formula	space group	system	experimental value	method	result
Nb2ZrCN2	P3m1	-	-	r²SCAN+SOC	formation energy -1.2 eV per atom
cubic CoAsS (cobalt arsenide sulfide)	P213, #198	-	CoAsS (Pca21): volume 14.49 Å³/atom (diffraction)	DFT (PBEsol)	volume 14 Å³ per atom
beta-cristobalite silicon(IV) oxide	I-42d, #122	(001)-plane biaxial strain: +1%	-	PET-OMAD-S+D3(BJ) (machine-learned potential)	energy relative to the unstrained cell 0.324 meV/atom; mean in-plane stress, positive in tension 0.351 GPa
cubic YB6 (yttrium hexaboride)	Pm-3m, #221	-	-	TPSS	volume 10 Å³ per atom